formula	space group	case	functional	remark	result	experiment
Al4PAs2Sb	Pmm2	-	PET-MAD-S 1.6 (machine-learned potential)	-	enthalpy of formation -0.52 eV atom⁻¹	-
Pb2Ge3C	Cm, #8	at 2 GPa	r2SCAN+rVV10+SOC	-	density of states N(E) averaged over approximately E_F ± 0.2 eV 0.097 states/eV per atom	-
CaAuRuSi2	I-4m2, #119	-	PBEsol	-	lowest optical phonon frequency at Γ (imaginary shown as negative) 114.2 cm-1	-
LuRu	Pm-3m, #221	-	PET-OMAD-S (machine-learned potential)	-	cell volume per atom 17.8 Å^3/atom	volume 18.45 Å³/atom (diffraction)
ZrGe2CuN	P4/mmm	-	PET-OMAD-S (machine-learned potential)	without LO-TO splitting	highest optical phonon frequency at Γ 552 cm-1	-
SbAs2P9	P1, #1	-	r2SCAN+D3(BJ)	-	density of states N(E) averaged over approximately E_F ± 0.4 eV 0.186 states/eV per atom; highest zone-center phonon frequency of the computed cell 433.7 cm-1	-
GeSi7C8	P-4m2	-	GFN1-xTB (tight binding)	-	calculated E_gap 1.99 eV	-
GaAlN2	R3m	+2% biaxial strain in the (10-10) plane, other dimensions held	PBEsol	without LO-TO splitting	highest optical phonon frequency at Γ 738 cm-1	-